Calculated properties

Task: estimate the r2SCAN result for Pt3Te2 (R32) (-1.5% biaxial strain in the (11-20) plane).
Answer: lattice parameter c 7.956 Å, mass density 13.31 g/cm³, mean nearest-neighbour distance 2.641 Å, shortest Te nearest-neighbour distance 2.637 Å, d_max from Te to its first coordination shell 2.727 Å and perpendicular strain ε_⊥ along the (11-20) normal 1.593 %

Task: estimate the PBEsol result for manganese(II) hexafluorotitanate (MnTiF₆) (P-1).
Answer: lattice parameter c 5.532 Å, mass density 3.095 g/cm³, mean nearest-neighbour distance 1.900 Å, shortest Ti nearest-neighbour distance 1.875 Å and d_max from Ti to its first coordination shell 1.876 Å
As measured, MnTiF6 (VF3 type, R-3c) has a density of 3.09 g/cm³ (powder, X-ray density).

Q: What does r2SCAN give for Ca2RuAu3O6 (C2/m) (remark: doubtful)?
A: The lattice parameter c is 6.427 Å and the avg. NN distance at the Au site (2 neighbors) is 2.018 Å.

Q: What does r2SCAN give for Zn₂SbTi₃O₈ (R-3m) ((10-10) in-plane biaxial strain of -1%)?
A: The lattice parameter c is 16.09 Å, the mass density is 5.461 g/cm³, the mean nearest-neighbour distance is 2.017 Å, the shortest Sb nearest-neighbour distance is 2.230 Å, the d_max from Sb to its first coordination shell is 2.235 Å and the perpendicular strain ε_⊥ along the (10-10) normal is 1.025 %.

Q: What does HSE06 give for AuCoO₂ (P6₃/mmc) (uniaxial [0001] strain of -2.25%) (remark: doubtful: two programs disagree under PBEsol)?
A: The lattice parameter c is 11.79 Å, the shortest Au nearest-neighbour distance is 2.040 Å and the d_max from Au to its first coordination shell is 2.040 Å.

Task: estimate the r2SCAN result for Fe₂NiB (I-4) (uniaxial [100] strain of +4.5%) (remark: doubtful: the cells may differ in a second way, such as a distortion that only some of them made, so their differences needn't come from the stated change).
Answer: lattice parameter c 4.225 Å, mass density 7.781 g/cm³, mean nearest-neighbour distance 2.119 Å, shortest Ni nearest-neighbour distance 2.066 Å, d_max from Ni to its first coordination shell 2.742 Å and avg. transverse strain ε_T -2.080 %

Q: What does r2SCAN give for vanadium digermanide (VGe₂) (P6₂22) ((11-20) in-plane biaxial strain of +1.2%)?
A: The lattice parameter c is 6.642 Å, the mass density is 7.398 g/cm³, the mean nearest-neighbour distance is 2.606 Å, the shortest V nearest-neighbour distance is 2.612 Å, the d_max from V to its first coordination shell is 2.806 Å and the perpendicular strain ε_⊥ along the (11-20) normal is -0.545 %.
As measured, VGe2 (C40 (CrSi2 type), P6222) has a = 4.806, c = 6.634 Å (metastable, synthesized at high pressure, X-ray powder diffraction).

Q: What does r2SCAN give for Ga₂B₂As₃Sb (P3m1) ((10-10) in-plane biaxial strain of +2%)?
A: The lattice parameter c is 12.97 Å, the mass density is 5.306 g/cm³, the mean nearest-neighbour distance is 2.261 Å, the shortest Sb nearest-neighbour distance is 2.529 Å, the d_max from Sb to its first coordination shell is 2.670 Å and the perpendicular strain ε_⊥ along the (10-10) normal is -1.173 %.

Q: What does PBEsol give for CaReF₆ (R-3) (uniaxial [0001] strain of -1.6%)?
A: The lattice parameter c is 14.36 Å, the mean nearest-neighbour distance is 1.988 Å, the shortest F nearest-neighbour distance is 1.952 Å and the d_max from F to its first coordination shell is 1.952 Å.

Task: estimate the r2SCAN result for La₂Pd₃CuGa₄ (P-4m2) (uniaxial [100] strain of -1.6%).
Answer: lattice parameter c 10.10 Å, mass density 8.093 g/cm³, mean nearest-neighbour distance 2.669 Å, shortest Cu nearest-neighbour distance 2.495 Å, d_max from Cu to its first coordination shell 2.518 Å and avg. transverse strain ε_T 0.565 %

Task: estimate the r2SCAN result for Ni₆CuAgGa₄ (I4/mmm) ((100) in-plane biaxial strain of +2%).
Answer: lattice parameter c 18.30 Å, mass density 9.006 g/cm³, mean nearest-neighbour distance 2.450 Å, shortest Ag nearest-neighbour distance 2.603 Å, d_max from Ag to its first coordination shell 3.073 Å and perpendicular strain ε_⊥ along the (100) normal -1.765 %

Q: What does r2SCAN give for CaWO4 (I41/a) (+3% biaxial strain in the (100) plane)?
A: The lattice parameter c is 11.70 Å, the mass density is 5.884 g/cm³, the mean nearest-neighbour distance is 1.914 Å, the shortest O nearest-neighbour distance is 1.794 Å, the d_max from O to its first coordination shell is 1.808 Å and the perpendicular strain ε_⊥ along the (100) normal is -2.446 %.
Experiment gives unstrained CaWO4 (scheelite, I41/a) a = 5.24, c = 11.38 Å and a density of 6.119 g/cm³ (single crystal, 298 K).

Task: estimate the HSE06 result for LiZnCdGaSe₄ (I-4) ((110) in-plane biaxial strain of +1.5%).
Answer: lattice parameter c 11.47 Å, mass density 4.713 g/cm³, mean nearest-neighbour distance 2.482 Å, shortest Li nearest-neighbour distance 2.567 Å, d_max from Li to its first coordination shell 2.591 Å and perpendicular strain ε_⊥ along the (110) normal -1.194 %

Task: estimate the r2SCAN result for Nb₅WC₃N₃ (P3m1) ((10-10) in-plane biaxial strain of -2.25%).
Answer: lattice parameter c 16.82 Å, mass density 9.404 g/cm³, mean nearest-neighbour distance 2.182 Å, shortest W nearest-neighbour distance 2.149 Å, d_max from W to its first coordination shell 2.215 Å and perpendicular strain ε_⊥ along the (10-10) normal 1.477 %

Task: estimate the r2SCAN+D3(BJ) result for C₂H₇N₃O₂ (P-1) (at a pressure of 3 GPa) (remark: doubtful: two programs disagree under rVV10).
Answer: lattice parameter c 8.207 Å
In the lab, C2H7N3O2 (P-1) shows a = 4.345, b = 6.295, c = 8.543 Å (single crystal, 293 K, single-crystal X-ray diffraction, on the paper's own axes).

Q: What does r2SCAN give for Sr₂PtAuGa₁₂ (I4/mmm) ((100) in-plane biaxial strain of +2%)?
A: The lattice parameter c is 16.44 Å, the mass density is 7.229 g/cm³, the mean nearest-neighbour distance is 2.663 Å, the shortest Au nearest-neighbour distance is 2.676 Å, the d_max from Au to its first coordination shell is 2.676 Å and the perpendicular strain ε_⊥ along the (100) normal is -1.849 %.

Q: What does r2SCAN+D3(BJ) give for HgBr2 (Cmc21) (at 1.5 GPa)?
A: The lattice parameter c is 12.16 Å.
In experiments on HgBr2 (Cmc21), a = 4.628, b = 6.802, c = 12.476 Å (on the paper's own axes).

Q: What does r2SCAN+D3(BJ) give for TcF6 (R-3) (at 4 GPa) (remark: doubtful)?
A: The lattice parameter c is 12.88 Å and the dilatation ΔV/V is -14.23 %.

Task: estimate the HSE06 result for KBrF₂ (R-3m) (remark: doubtful: two programs disagree under PBEsol).
Answer: lattice parameter c 18.28 Å

Task: estimate the r2SCAN result for potassium pentachlorooxomolybdate(V) (K₂MoOCl₅) (I4mm) (uniaxial [100] strain of -3%).
Answer: lattice parameter c 9.528 Å, mass density 2.680 g/cm³, mean nearest-neighbour distance 2.476 Å, shortest Cl nearest-neighbour distance 2.396 Å, d_max from Cl to its first coordination shell 2.533 Å and avg. transverse strain ε_T 0.867 %

Task: estimate the r2SCAN+rVV10 result for carbon dioxide (CO₂) (P4₂/mnm).
Answer: lattice parameter c 4.602 Å, mass density 1.806 g/cm³, mean nearest-neighbour distance 1.161 Å, shortest C nearest-neighbour distance 1.161 Å and d_max from C to its first coordination shell 1.161 Å
Measurements on CO2 (solid, Pa-3) find a density of 1530 kg/m³ (194 K).

Task: estimate the PBEsol result for PuO (R-3m) (uniaxial [1-100] strain of +2.4%).
Answer: lattice parameter c 8.471 Å, mass density 15.19 g/cm³, mean nearest-neighbour distance 2.418 Å, shortest O nearest-neighbour distance 2.418 Å, d_max from O to its first coordination shell 2.433 Å and avg. transverse strain ε_T -0.702 %
Experimentally, unstrained PuO (cubic, Fm-3m) has a density of 14 g/cm³ (298 K).

Task: estimate the r2SCAN result for NbV₄Rh₅ (P4/mmm) (uniaxial [100] strain of +2.4%).
Answer: lattice parameter c 18.17 Å, mass density 9.605 g/cm³, mean nearest-neighbour distance 2.640 Å, shortest Nb nearest-neighbour distance 2.741 Å, d_max from Nb to its first coordination shell 2.829 Å and avg. transverse strain ε_T -0.669 %

Q: What does HSE06 give for Sr₄ZnCdSi₄O₂S₁₂ (P-4) (uniaxial [100] strain of +2%)?
A: The lattice parameter c is 6.189 Å, the mass density is 3.135 g/cm³, the mean nearest-neighbour distance is 2.182 Å, the shortest Si nearest-neighbour distance is 1.672 Å, the d_max from Si to its first coordination shell is 1.674 Å and the avg. transverse strain ε_T is -0.540 %.

Task: estimate the PBEsol result for PbOsF₆ (R-3) (remark: doubtful).
Answer: lattice parameter c 7.090 Å

Q: What does r2SCAN give for HfScIr₂ (P4₂/mmc) (uniaxial [100] strain of +2.4%)?
A: The lattice parameter c is 6.617 Å, the mass density is 14.79 g/cm³, the mean nearest-neighbour distance is 2.804 Å, the shortest Hf nearest-neighbour distance is 2.797 Å, the d_max from Hf to its first coordination shell is 2.812 Å and the avg. transverse strain ε_T is -1.282 %.

Q: What does r2SCAN give for Ta3Pd2 (I4/mmm) (-3% biaxial strain in the (100) plane)?
A: The lattice parameter c is 15.02 Å, the mass density is 15.23 g/cm³, the mean nearest-neighbour distance is 2.746 Å, the shortest Pd nearest-neighbour distance is 2.720 Å, the d_max from Pd to its first coordination shell is 3.440 Å and the perpendicular strain ε_⊥ along the (100) normal is 4.595 %.

Task: estimate the HSE06 result for In4GaN5 (I4/m) (+0.8% uniaxial strain along [100]).
Answer: lattice parameter c 4.574 Å, mass density 8.322 g/cm³, mean nearest-neighbour distance 2.216 Å, shortest N nearest-neighbour distance 2.157 Å, d_max from N to its first coordination shell 2.427 Å and avg. transverse strain ε_T -0.237 %

Task: estimate the r2SCAN result for Cd2OTe (I-42d) (+1.5% biaxial strain in the (100) plane).
Answer: lattice parameter c 11.54 Å, mass density 6.347 g/cm³, mean nearest-neighbour distance 2.386 Å, shortest Cd nearest-neighbour distance 2.231 Å, d_max from Cd to its first coordination shell 2.239 Å and perpendicular strain ε_⊥ along the (100) normal -2.460 %

Q: What does r2SCAN give for Sc5AlB2N8 (P3m1) (at 3 GPa) (remark: doubtful: two programs disagree under PBEsol)?
A: The lattice parameter c is 20.16 Å.

Task: estimate the PBEsol result for GdCuSi (P6₃/mmc) ((10-10) in-plane biaxial strain of -3%).
Answer: lattice parameter c 7.317 Å, mass density 7.798 g/cm³, mean nearest-neighbour distance 2.548 Å, shortest Cu nearest-neighbour distance 2.343 Å, d_max from Cu to its first coordination shell 2.402 Å and perpendicular strain ε_⊥ along the (10-10) normal 1.886 %

Task: estimate the HSE06 result for NiAs-type magnesium telluride (uniaxial [1-100] strain of +0.5%).
Answer: lattice parameter c 6.825 Å, mass density 4.834 g/cm³, mean nearest-neighbour distance 2.963 Å, shortest Mg nearest-neighbour distance 2.963 Å, d_max from Mg to its first coordination shell 2.972 Å and avg. transverse strain ε_T -0.141 %
Measurements on unstrained MgTe (wurtzite, P63mc) find a density of 3.85 g/cm³.